hafnium nickel tin half-Heusler by rev-vdW-DF2 -> computed bandgap 0.38 eV; vs lab value: band gap = 0.22 eV (half-Heusler, approximate, undoped)
CsCl-type OsTi by r2SCAN0 -> volume 14.4 Å³/atom; vs lab value: volume = 14.47 Å³/atom (diffraction)
hcp technetium by r2SCAN0 -> bulk modulus 357 GPa; vs lab value: bulk modulus = 278 GPa (hcp, polycrystal, 298 K)
niobium iron antimonide (space group F-43m) by BEEF-vdW -> spin magnetic moment of Nb 0.00 μB, spin magnetic moment of Fe 0.00 μB
chalcopyrite zinc germanium phosphide (space group I-42d) by r2SCAN0 (remark: the highest of several in any direction) -> longitudinal optical phonon frequency at the Γ point 424 cm^-1
BiTeCl (space group P63mc) by r2SCAN+D4 -> volume 33.5 Å³/atom
alpha-strontium phosphate (space group R-3m) by vdW-DF2 -> volume 13.6 Å³/atom; vs lab value: volume = 12.76 Å³/atom (diffraction)
hP12-tungsten diboride by PBE0 -> bulk modulus 350 GPa; vs lab value: bulk modulus = 349 GPa (powder, ultrasonic)
calcite-type vanadium borate by revTPSS -> unit cell dimension a 4.638 Å, unit-cell parameter c 14.474 Å; vs lab value: a = 4.573, c = 14.32 Å (diffraction)
gamma-germanium nitride by HSE06+D3 -> computed smallest direct gap 3.63 eV
chalcopyrite silver indium sulfide, single point on the r2SCAN geometry by HISS -> computed smallest direct gap 1.94 eV; vs lab value: band gap = 1.87 eV (tetragonal chalcopyrite)
alpha-strontium aluminate by revTPSS -> volume 13.8 Å³/atom; vs lab value: volume = 13.71 Å³/atom (diffraction)
wurtzite CdSe (space group P63mc) by PET-MAD (a learned potential that was trained on r2SCAN), at its own relaxed structure and not DFT's -> formation energy from the elements -0.76 eV/atom; vs lab value: formation enthalpy = -144.8 kJ/mol (hexagonal, 298 K)
NaCl-type lanthanum nitride by r²SCAN -> formation energy from the elements -1.52 eV/atom; vs lab value: formation enthalpy = -303.3 kJ/mol (298 K, Barin thermochemical tables)
platinum by rVV10 -> magnetic moment per atom 0.00 μ_B/atom
potassium iodide (space group Fm-3m) by HSEsol (remark: of the electrons alone, at long wavelengths) -> refractive index 1.66, linear birefringence 0.000; vs lab value: refractive index = 1.673 (average index)
awaruite (Ni3Fe) by optB88-vdW -> spin magnetic moment of Fe 2.88 μB, spin magnetic moment of Ni 0.67 μB; vs lab value: ordered moment = 2.97 μB (Cu3Au type (L1_2), for Fe, 298 K, neutron diffraction and magnetization), ordered moment = 0.62 μB (for Ni, neutron diffraction)
LBO (lithium triborate) (space group Pna2_1) by revPBE+D3 -> unit cell dimension a 8.399 Å, unit-cell edge length b 7.383 Å, unit-cell parameter c 5.213 Å; vs lab value: a = 8.511, b = 7.411, c = 5.173 Å (298 K, diffraction, on the paper's own axes)
KClO4 (space group Pnma) by r2SCAN0 -> volume 14.8 Å³/atom; vs lab value: volume = 14.80 Å³/atom (120 K, diffraction)
cubic boron nitride by BLYP (remark: of the electrons alone, at long wavelengths) -> refractive index 2.13, linear birefringence 0.000; vs lab value: refractive index = 2.117 (cubic (zincblende), at 589 nm, 300 K); BN (hexagonal layered (hBN), P63/mmc): size of the birefringence = 0.9 (single crystal, at 250 nm, optically negative, imaging spectroscopic ellipsometry)
HfAu3 (space group Pmmn) by rVV10 -> volume 18.9 Å³/atom
half-Heusler BiPdLa by rev-vdW-DF2 -> bulk modulus 75 GPa
rock-salt lithium chloride, single point on the r2SCAN geometry by HSE (remark: on the structure from r²SCAN) -> ε_∞ 2.83; vs lab value: electronic permittivity = 2.75 (NaCl structure, 290 K)
Ga3Rh (space group P4_2/mnm) by r2SCAN-L -> formation energy from the elements -0.38 eV/atom; vs lab value: formation enthalpy = -179 kJ/mol (by direct synthesis calorimetry)